DFT results

FePt3 (#139) by r2SCAN → volume per atom 15 Å³/atom [observed: FePt3 (Pm-3m): volume = 14.42 Å³/atom (diffraction)]
PtPbPO6 (P312) by PBEsol → volume per atom 12 Å³/atom
Ag2CdGeTe2Se2 (#5) by PBE0 → volume per atom 29 Å³/atom
ZnTiO3 (P-1), -1% biaxial strain in the (001) plane by rigid-ion Morse (force field) → volume per atom 14 Å³/atom
ordered In0.25Ga0.5Al0.25Sb (#38), ε_biax = -2% in the (100) plane by PBEsol → volume per atom 29 Å³/atom
Ga2Al2BAs5 (#160), ε_biax = +1% in the (10-10) plane by r2SCAN+rVV10 → volume per atom 21 Å³/atom
CaY2Ag2Au (#107) by r2SCAN+D3(BJ)-ATM → volume per atom 24 Å³/atom
NaInSTe (#9) by HSE06 → volume per atom 32 Å³/atom
chalcopyrite CuGaS2 by LDA → volume per atom 18 Å³/atom [observed: volume = 18.75 Å³/atom (diffraction)]
VTa (#129) by HSE06 → volume per atom 16 Å³/atom
ZrAs2O6F2 (P-3m1), at 2 GPa by rVV10 (remark: doubtful: it relaxed to a cell whose proportions differ from the given one's by over 8%) → volume per atom 13 Å³/atom
WNbMo6 (#38) by r2SCAN → volume per atom 16 Å³/atom